Simulation summary

Formula	Space group	Theory	Bulk elastic modulus [GPa]	experiment
LiNdP<sub>4</sub>N<sub>8</sub>	Pnma	r2SCAN	164	-
GdOCl (gadolinium oxychloride)	P4/nmm	r2SCAN	81	-
Ca3C3S	Cm	r2SCAN	59	-
NbNi<sub>2</sub>Rh	Pmmn	r2SCAN	242	-
Hf<sub>2</sub>CuZn	Fm-3m	r2SCAN	130	-
FeCoAs	P-62m	r2SCAN	161	-
Bi4Si3O12	I-43d	r2SCAN	65	-
CoGeTe<sub>3</sub>	R-3	r²SCAN+rVV10	37	-
C<sub>22</sub>H<sub>30</sub>N<sub>4</sub>O<sub>6</sub>	P-1	r²SCAN+rVV10	13	-
Pr3Si2O7Cl3	P21	r2SCAN	91	-
Ba8Al	I4/mmm	r2SCAN	9	-
ordered GeTe<sub>0.25</sub>Se<sub>0.75</sub>	R3m	r²SCAN+rVV10	37	GeTe0.25Se0.75 (alloy, P63mc): bulk modulus = 20 GPa (synchrotron powder XRD in a diamond anvil cell)
ScHf2Zn6	P6/mmm	r2SCAN	110	-
tarbuttite (zinc hydroxyphosphate)	-	r2SCAN	78	-
K<sub>2</sub>Zn(NH<sub>2</sub>)<sub>4</sub> (potassium tetraamidozincate)	P-1	r2SCAN	18	-
Ca<sub>8</sub>Ir<sub>2</sub>Sn	C2	r2SCAN	32	-
CaLa<sub>2</sub>Mg<sub>9</sub>	R-3m	r2SCAN	35	-
V<sub>6</sub>PtAu	Pm-3	r2SCAN	183	-
NbVMoRu	F-43m	r2SCAN	246	-
TmCo₄B	No. 191	r2SCAN	174	-
NdMgNi4H7	F-43m	r2SCAN	117	-
Tl10Hg3Cl16	I4/m	r²SCAN+rVV10	23	-
Pt12Zn3Ge	P4/mmm	r2SCAN	235	-
Ni<sub>3</sub>IrB<sub>2</sub>	C2/m	r2SCAN	237	-